Crystal; Space group; System; Method; Remark; Result; lab value
BaIn2O4; P21/m; +0.8% biaxial strain in the (100) plane; DFT-PBEsol; -; "hole effective mass (harmonic mean over directions) 1.694 m0; ΔE vs. the undeformed cell 1.004 meV/atom; mean in-plane stress (negative in compression) 1.504 GPa"; -
triclinic C7H10NO5P; P-1; at 2 GPa; PET-OMAD-S+D3(BJ) (machine-learned potential); -; V/N 7.9 Å³ per atom; C7H10NO5P (P-1) at ambient pressure: volume = 9.23 Å³/atom (100 K, diffraction)
Au2In2Sb; P3m1; at 2 GPa; DFT-PBEsol; -; computed energy gap 0.00 eV; -
hexagonal ZrAgAl; P-62m; -; DFT (r2SCAN); -; formation energy -0.27 eV per atom; -
CsZnAlP2; C2/m; -; DFT-PBEsol; doubtful; hole effective mass (harmonic mean over directions) 0.884 m0; -
monoclinic CsLiTeBr4Cl2; C2; at 8 GPa; PET-OMAD-S (machine-learned potential); -; V/N 24.3 Å³ per atom; -
tetragonal Pb3AsClBr2; P4/mmm; -; PET-OMat-S (machine-learned potential); without LO-TO splitting; highest phonon wavenumber at q = 0 (without LO–TO splitting) 91 cm⁻¹; -
orthorhombic POCl3; Pmn2_1; at 3 GPa; GW (G₀W₀@HSE06); -; "threshold energy for strong absorption (10 per micrometer) 8.717 eV; reflectance R at λ = 589 nm 5.772 %; index of refraction at 589 nm 1.632; extinction coefficient k at 589 nm 0.000; index of refraction at 193 nm 1.768; extinction coefficient k at 193 nm 0.000"; -